Simulation summary

## Ti2NbN3 (Pmmm)
DFT (PBEsol) results
ΔE_f: -1.71 eV/atom

## CdAl2O4 (I-4), at 4 GPa
DFT (PBE) results
calculated minimum direct energy gap: 3.271 eV

## rhombohedral GaIn₆P₇ (R3m, rhombohedral), -2.4% isotropic strain within the (0001) plane
r2SCAN meta-GGA results
effective mass of electrons: 0.11 m_e

## tetragonal Sn (I4/mmm, tetragonal)
GFN1-xTB (tight binding) results
elastic stiffness constant C44: 14.67 GPa
isotropic Poisson ratio (VRH): 0.396
Vickers hardness predicted by an empirical model: 1.774 GPa
polycrystalline longitudinal sound velocity: 3.543 km s⁻¹
polycrystalline shear wave velocity: 1.470 km s⁻¹
Debye temperature from elastic wave velocities: 149.6 K
experiment: Sn (I41/amd): Poisson's ratio = 0.36, Vickers hardness = 5 kgf/mm² (typical value), transverse speed of sound = 1.67 km/s (298 K); Sn (metallic, I41/amd): Debye temperature = 200 K; Sn (phase not stated): longitudinal speed of sound = 3.32 km/s (plate (bulk) velocity)

## zinc-blende BeS (F-43m, cubic), +1.5% strain applied along the [001] axis
MACE-MPA-0 (machine-learned potential) results
strain-induced change in total energy: 1.110 meV/atom
uniaxial tensile stress (negative in compression): 1.666 GPa

## tetragonal BaSrTi₂O₆ (P4/mmm, tetragonal), -0.75% isotropic strain within the (100) plane
PET-OMat-S (machine-learned potential) results
average volume per atom: 12.6 Å^3/atom

## trigonal TaSiC₂ (P3m1, trigonal), +0.75% isotropic strain within the (0001) plane
WC results
N(E) within ~0.2 eV of E_F: 0.209 states/eV per atom

## Ag2In (P63/mmc)
DFT (PBEsol) results
N(E) within ~0.2 eV of E_F: 0.251 states/eV per atom

## tetragonal La₃TiAl₂O₉ (P4/mmm, tetragonal), +3% biaxial strain parallel to (001), zero out-of-plane strain
DFT (PBE) results
N(E) within ~0.4 eV of E_F: 0.172 states/eV per atom
spin polarisation of the electronic states near the Fermi level: 44.36 %
highest spin magnetic moment among all atomic sites: 0.630 μB

## orthorhombic HfP₂S₆ (Fdd2, orthorhombic)
MACE-MPA-0 (machine-learned potential) results
K_0: 10 GPa

## tetragonal YAlN₂ (I4₁/amd, tetragonal)
MS2 results
directional harmonic mean hole mass ⟨1/m_h*⟩⁻¹: 0.445 m_e

## Mg3Zn2O5 (I4/mmm)
SevenNet-l3i5 (machine-learned potential) results
ΔE_f: -2.14 eV/atom

## hexagonal LaAgLi (P-6m2, hexagonal)
vdW-DF results
K_0: 37 GPa

## cubic Sc₆Cr₂CN (Fm-3m, cubic)
DFT (PBE) results
ΔE_f: -0.32 eV/atom

## rhombohedral ZnSiN₂ (R3m, rhombohedral)
PBE+D3(BJ) results
calculated minimum direct energy gap: 0.694 eV

## tetragonal PbTiO₃
vdW-DF results
average volume per atom: 14.5 Å^3/atom
experiment: volume = 12.67 Å³/atom (158 K, diffraction)

## trigonal Al₂AsP (P3m1, trigonal)
PBE0 results
calculated minimum direct energy gap: 3.401 eV

## rhombohedral TiTaC₂ (R-3m, rhombohedral), +1% strain applied along the [0001] axis
PET-OMat-S (machine-learned potential) results
average volume per atom: 10.8 Å^3/atom

## Ag2CaNI (P4/mmm)
DFT (PBE) results
K_0: 60 GPa

## monoclinic MgZnS₂ (Cm, monoclinic)
DFT (PBEsol) results
directional harmonic mean hole mass ⟨1/m_h*⟩⁻¹: 0.554 m_e

## monoclinic Cd₂SnSiN₄ (Pc, monoclinic)
MACE-MPA-0 (machine-learned potential) results
remark: without LO-TO splitting
top zone-centre optical mode: 750 cm-1

## hexagonal LiO (P6₃/mmc, hexagonal), -0.8% strain applied along the [11-20] axis
DFT (PBE) results
static relative permittivity: 10.0

## tetragonal Pb₂ZrTiO₆ (P4mm, tetragonal), -3% strain applied along the [110] axis
SCAN results
remark: doubtful: it relaxed to a cell whose proportions differ from the given one's by over 8%
directional harmonic mean hole mass ⟨1/m_h*⟩⁻¹: 0.525 m_e
strain-induced change in total energy: 6.386 meV/atom
uniaxial tensile stress (negative in compression): -5.020 GPa

## MgGeSb2 (Pna21), +0.5% biaxial strain in the (001) plane
DFT (PBEsol) results
effective mass of electrons: 0.04 m_e